{"compound": "AgBiPI", "space_group": "R3m", "method": "MACE-MPA-0 (machine-learned potential)", "lowest optical phonon at the zone centre (negative if imaginary) [cm⁻¹]": 23.08}
{"compound": "YScAlN3", "space_group": "P3m1", "system": "(11-20) surface, 9.5 Å film", "method": "HSE06", "theoretical smallest direct gap [eV]": 2.138}
{"compound": "SnSi₃Ge₄", "space_group": "Amm2, #38", "system": "neutral silicon self-interstitial, supercell of 32 atoms", "method": "BLYP", "theoretical gap between filled and empty levels [eV]": 0.000}
{"compound": "Zr2CS MAX phase", "space_group": "P63/mmc", "system": "(11-20) surface, 5.1 Å film", "method": "revPBE", "work function [eV]": 3.01}
{"compound": "Ge₃Si", "space_group": "P6₃mc, #186", "system": "(101̄0) surface, slab thickness 13.7 Å, H-passivated", "method": "TPSS", "electron affinity [eV]": 3.71}
{"compound": "alpha-plumbous oxide", "system": "two-dimensional (2D) nanosheet, 1 ML", "method": "rev-vdW-DF2", "mean distance to the nearest neighbour [Å]": 2.336, "height between the outermost atoms [Å]": 2.424, "lattice constant a [Å]": 3.995}
{"compound": "molybdenum boride Mo₃B₂", "space_group": "P4/mbm, #127", "system": "(1 0 0) surface, film thickness 12.1 Å", "method": "PBE", "mean distance to the nearest neighbour [Å]": 2.139, "distance between the film's outermost nuclei [Å]": 10.69, "shortest distance between two atoms [Å]": 1.798}
{"compound": "InGaAlN3", "space_group": "P3m1", "system": "neutral N vacancy (next to 3 Ga and 1 In), 24-atom cell", "method": "PBEsol", "mean outward shift of the defect site's first shell of neighbours [Å]": -0.060, "largest shift of a host atom [Å]": 0.289}
{"compound": "Cs₂GeCS", "space_group": "P6̄m2, #187", "system": "(112̄0) surface, film thickness 5.3 Å", "method": "PBEsol", "remark": "doubtful", "density of states within about 0.2 eV of the Fermi level [states/eV per atom]": 1.044}
{"compound": "lanthanum orthotantalate (LaTaO₄)", "space_group": "I4̄m2, #119", "system": "(1 0 0) surface, film thickness 10.0 Å", "method": "PBEsol", "ionization energy [eV]": 5.55}
{"compound": "intermetallic Fe₂PtNi₉", "space_group": "P3̄m1, #164", "method": "PBE", "magnetic moment [μB per atom]": 0.96}
{"compound": "cobalt nickel platinum silicide CoNiPtSi₆", "space_group": "Imm2, #44", "method": "r2SCAN", "remark": "doubtful: it includes the strain energy of another functional's geometry", "formation energy [eV per atom]": -0.42}
{"compound": "tungsten aluminum molybdenum nitride W₃Al₂MoN₆", "space_group": "Cm, #8", "method": "AM05", "density of states within about 0.4 eV of the Fermi level [states/eV per atom]": 0.273}
{"compound": "alpha-tin(II) oxide", "space_group": "P4/nmm, #129", "system": "neutral hydrogen in an interstitial position, supercell of 32 atoms", "method": "vdW-DF-C09", "density of states within about 0.4 eV of the Fermi level [states/eV per atom]": 0.071}
{"compound": "Hf3ZrSe8", "space_group": "C2/m", "system": "sheet, 2 layers", "method": "r2SCAN+rVV10", "theoretical smallest direct gap [eV]": 0.843}
{"compound": "Si₂GeN₄", "space_group": "P2₁/m, #11", "system": "(0 1 0) surface, film thickness 4.4 Å", "method": "PBE", "electron affinity [eV]": 5.18}
{"compound": "silicon(IV) oxide (SiO₂)", "space_group": "P6₃22, #182", "method": "PBE+D3", "theoretical widest gap near the Fermi level [eV]": 5.611, "theoretical gap between filled and empty levels [eV]": 5.611, "measured": "SiO2 (phase not stated): band gap 8.6 eV"}
{"compound": "CuPt-ordered InGaSb2", "space_group": "R3m", "system": "(11-20) surface, 8.9 Å film", "method": "PBE+D4", "electron affinity [eV]": 3.83}
{"compound": "titanium (Ti)", "space_group": "Fm3̄m, #225", "system": "(1 1 1) surface, film thickness 9.5 Å", "method": "LDA", "density of states within about 0.2 eV of the Fermi level [states/eV per atom]": 2.010}
{"compound": "AuAg₂Rb₃C₆N₆", "space_group": "P1̄, #2", "method": "HSE06@PBE", "theoretical band gap [eV]": 4.54}
{"compound": "zinc telluride (ZnTe)", "space_group": "F4̄3m, #216", "method": "PBEsol+D3(BJ)-ATM", "volume [Å³ per atom]": 27.0, "measured": "volume 28.08 Å³/atom (diffraction)"}
{"compound": "lanthanum aluminium oxide (LaAlO₃)", "space_group": "I4/mcm, #140", "system": "(1 0 0) surface, film thickness 8.1 Å", "method": "PBE", "mean distance to the nearest neighbour [Å]": 1.976, "distance between the film's outermost nuclei [Å]": 7.394, "shortest distance between two atoms [Å]": 1.829}
{"compound": "cobalt nickel boride CoNiB₂", "space_group": "C2/m, #12", "method": "PBE", "density of states within about 0.2 eV of the Fermi level [states/eV per atom]": 0.481}
{"compound": "titanium orthosilicate (TiSiO₄)", "space_group": "C2, #5", "system": "hafnium substitutional on titanium, substituted fraction x = 1/6", "method": "r2SCAN", "remark": "doubtful: it includes the strain energy of another functional's geometry", "substitution energy [eV]": -0.80}
{"compound": "lead zirconate titanate 50/50 (Pb₂ZrTiO₆)", "space_group": "P4mm, #99", "system": "neutral zirconium-on-lead antisite (site 2 of 2), 30-atom supercell, elemental reference states", "method": "LDA", "remark": "doubtful: it includes the strain energy of another functional's geometry", "formation energy [eV]": -2.15}
{"compound": "Hf4ZrS10", "space_group": "C2/m", "system": "sheet, 2 layers", "method": "PBE+D3(BJ)", "electron affinity [eV]": 5.24}
{"compound": "Al₂Hf₆CN", "space_group": "C2/m, #12", "system": "(1 1 0) surface, film thickness 6.3 Å", "method": "PET-MAD-S 1.6 (machine-learned potential)", "surface energy [J/m²]": 2.33}
{"compound": "magnesium zinc oxide MgZn₇O₈", "space_group": "P3m1, #156", "system": "aluminum substitutional on zinc (site 7 of 7), substituted fraction x = 1/21", "method": "PBEsol", "lattice constant a [Å]": 3.241, "lattice constant c [Å]": 20.74, "mean distance from the doped site to its 4 nearest neighbours [Å]": 1.807, "change in volume per atom [%]": -0.007}
{"compound": "beta-molybdenum diboride", "space_group": "R3̄m, #166", "system": "(112̄0) surface, film thickness 6.0 Å", "method": "PBEsol", "surface energy [J/m²]": 3.33}
{"compound": "MoHfN₂O₂", "space_group": "C2/m, #12", "system": "(1 1 0) surface, film thickness 3.7 Å", "method": "r2SCAN", "ionization energy [eV]": 6.11}
{"compound": "gold sesquioxide (Au₂O₃)", "space_group": "Fdd2, #43", "system": "(0 1 0) surface, film thickness 6.4 Å", "method": "PBE", "remark": "doubtful: it includes the strain energy of another functional's geometry", "surface energy [J/m²]": 1.09}
{"compound": "Fe₂BaP₂O₈", "space_group": "P1̄, #2", "system": "(1 0 0) surface, film thickness 4.0 Å", "method": "vdW-DF-C09", "electron affinity [eV]": 4.08}